Computed values

1. tellurium trioxide (TeO3) in R-3c, #167: PET-OMAD-S (machine-learned potential) bulk modulus 89 GPa
2. Ti4Pt4Pb3Si in Pmm2, #25: PBEsol bulk modulus 143 GPa
3. SrH2CaO2BrCl in Cm: MACE-MPA-0 (machine-learned potential) bulk modulus 25 GPa
4. zirconium(IV) nitride (Zr3N4) in C2/m, #12: PET-OMAD-S (machine-learned potential) bulk modulus 188 GPa; vs experiment: Zr3N4 (I-43d): bulk modulus 217 GPa (give or take 20, corrected for porosity, by picosecond laser ultrasonics, on a porous, oxygen-bearing polycrystal)
5. HfMg5 in Cmmm, #65: PET-MAD-S 1.6 (machine-learned potential) bulk modulus 48 GPa
6. HfNbZn6 in P4/mmm, #123: PET-OMat-S (machine-learned potential) bulk modulus 103 GPa
7. AgCuSb in F-43m, #216: PBEsol bulk modulus 96 GPa
8. Ga2AlB2Sb5 in R3m, #160: PBEsol bulk modulus 64 GPa
9. CdZrPbO5 in P-1, #2: SevenNet-0 (machine-learned potential) bulk modulus 123 GPa
10. Nb4N3 in Cmmm: PET-OMAD-S (machine-learned potential) bulk modulus 283 GPa
11. Na2InSbI5Br in P1, #1: MACE-MPA-0 (machine-learned potential) bulk modulus 12 GPa
12. CrMoNi8 in P4/m, #83: HSE06 bulk modulus 242 GPa